First-principles data

Q: What does PW91 give for MnVP2 in P-3m1 (remark: doubtful: it includes the strain energy of another functional's geometry)?
A: The formation energy from the elements is -0.7 eV atom⁻¹.

Task: estimate the r2SCAN+rVV10 result for ordered W$_{0.25}$Mo$_{0.75}$S$_{0.25}$Te$_{1.75}$ in Pm, #6.
Answer: D(E) averaged from about 0.4 eV below to about 0.4 eV above E$_F$ 0.278 states/eV per atom

Task: estimate the r²SCAN result for antiperovskite Mn3PdN in Pm-3m (spins alternating (111) planes).
Answer: calculated band gap 0.0 eV

Q: What does DFT-LDA give for RuTe2 in Pa-3?
A: The atomic volume is 22 Å³/atom.
In experiments on RuTe2 (Pa-3), the volume is 21.75 Å³/atom (diffraction).

Q: What does r²SCAN give for SrAl2Si2 in P-3m1 (at 2 GPa)?
A: The a-axis lattice constant is 4.152 Å, the unit-cell parameter c is 7.352 Å, the density is 2.992 g/cm³, the mean nearest-neighbour distance is 2.633 Å, the shortest bond length from Si to its first coordination sphere is 2.507 Å and the maximum first-shell bond length around silicon is 2.559 Å.
Measurements on SrAl2Si2 (trigonal CaAl2Si2-type, P-3m1) at ambient pressure find a = 4.19, c = 7.429 Å (powder XRD).

Q: What does TPSS give for MoN in P6$_3$/mmc, #194 ((0001)-plane biaxial strain: -2.4%)?
A: The D(E) averaged from about 0.2 eV below to about 0.2 eV above E$_F$ is 0.344 states/eV per atom.

Q: What does B3LYP give for brookite TiO$_2$?
A: The calculated minimum direct band gap is 4.144 eV.
Experiment gives it a band gap of 3.2 eV (brookite).

Task: estimate the GGA-PBEsol result for LiSbS$_2$ in P-3m1, #164.
Answer: formation energy from the elements -0.7 eV atom⁻¹

Q: What does HSE06@PBE give for ordered W$_{0.75}$Mo$_{0.25}$S$_{0.5}$Se$_{1.5}$ in P3m1, #156 (uniaxial strain ε = -1% along [1-100])?
A: The calculated band gap is 1.1 eV.

Q: What does revPBE give for WHfC in P3m1, #156?
A: The D(E) averaged from about 0.2 eV below to about 0.2 eV above E$_F$ is 0.324 states/eV per atom and the average Fermi velocity is 2.278 10⁵ m/s.

Task: estimate the rev-vdW-DF2 result for BiAgSCl$_2$ in Cmcm, #63.
Answer: formation energy from the elements -0.7 eV atom⁻¹

Q: What does DFT-LDA give for Sc4InN5 in Immm (-1.6% biaxial strain in the (010) plane)?
A: The calculated band gap is 0.5 eV.

Q: What does TPSS give for ReMo$_3$Se$_8$ in Pmm2, #25 (remark: doubtful: it includes the strain energy of another functional's geometry)?
A: The formation energy from the elements is -0.5 eV atom⁻¹.

Q: What does GGA-PBEsol give for NiRuGeSi in P2$_1$/m, #11 ((010)-plane biaxial strain: +4.5%)?
A: The atomic volume is 14 Å³/atom.

Q: What does GGA-PBE give for a sheet of AlBSb2?
A: The electron affinity is 4.1 eV.

Task: estimate the GGA-PBE result for Ti$_2$CSn MAX phase.
Answer: D(E) averaged from about 0.2 eV below to about 0.2 eV above E$_F$ 0.483 states/eV per atom

Task: estimate the GGA-PBE result for CrCuAsCl in R3m, #160 (fixed CuCrAsBr cell).
Answer: largest local magnetic moment (spin contribution) 3.102 μB

Q: What does GGA-PBE give for CuAgS$_2$ in P2$_1$/c, #14 ((001)-plane biaxial strain: +2.4%)?
A: The atomic volume is 20 Å³/atom.

Task: estimate the LAK result for alpha-quartz GeO2 in P3221 (+3% biaxial strain in the (0001) plane).
Answer: atomic volume 14 Å³/atom
Experimentally, unstrained GeO2 (P3121) has a volume of 13.54 Å³/atom (298 K, diffraction).

Task: estimate the GGA-PBEsol result for SiTe$_2$ in I-42d, #122.
Answer: calculated minimum direct band gap 1.265 eV

Task: estimate the GGA-PBEsol result for rock salt LaAs (uniaxial strain ε = +1% along [111]).
Answer: minimum optical phonon frequency ω$_{min}$ at the Γ point (imaginary modes negative) 127.6 1/cm

Task: estimate the Tersoff (force field) result for zinc blende SiC.
Answer: relative energy vs. the Cm polymorph -646.2 meV/atom

Q: What does GGA-PBEsol give for Cs2Pb2Cl3Br3 in P-4m2 (+2% biaxial strain in the (001) plane)?
A: The m$_e$* is 0.24 m₀.

Q: What does MACE-MPA-0 (machine-learned potential) give for NbTa$_2$AsO$_{10}$ in Pm, #6 (under 15 GPa pressure)?
A: The atomic volume is 13 Å³/atom.

Task: estimate the GGA-PBE result for ordered In$_{0.5}$Al$_{0.5}$N in P3m1, #156 ((0001)-plane biaxial strain: +1%).
Answer: strain perpendicular to the (0001) plane -0.549 %

Q: What does GGA-PBEsol give for Mg$_2$PBr in P-6m2, #187 (+1.5% [1-100]/[11-20] shear strain)?
A: The hole effective mass m$_h$* harmonically averaged over directions is 0.882 m₀, the E(ε) − E(0) is 0.068 meV/atom and the shear stress τ is 0.056 GPa.

Task: estimate the PBE+U result for CoLi$_2$Ge$_2$O$_6$ in Fdd2, #43.
Answer: magnetic moment per atom 0.3 μB/atom

Task: estimate the GGA-PBE result for GaIn$_2$P$_3$ in P3m1, #156.
Answer: atomic volume 25 Å³/atom

Q: What does MACE-MPA-0 (machine-learned potential) give for Sc$_2$MgSi$_2$O$_8$ in P-3c1, #165?
A: The minimum optical phonon frequency ω$_{min}$ at the Γ point (imaginary modes negative) is 48.62 1/cm.

Task: estimate the PET-MAD-S 1.6 (machine-learned potential) result for GeSi$_{11}$ in Cm, #8.
Answer: B$_0$ 86 GPa

Q: What does GGA-PBE give for CoLaO$_3$ in Imma, #74?
A: The atomic volume is 11 Å³/atom.
In experiments on CoLaO3 (Pm-3m), the volume is 11.15 Å³/atom (diffraction).

Task: estimate the GGA-PBE result for In$_3$AgNi in P3m1, #156 ((10-10)-plane biaxial strain: -0.5%).
Answer: D(E) averaged from about 0.2 eV below to about 0.2 eV above E$_F$ 0.280 states/eV per atom, E(ε) − E(0) 0.366 meV/atom and mean in-plane stress (negative in compression) -0.571 GPa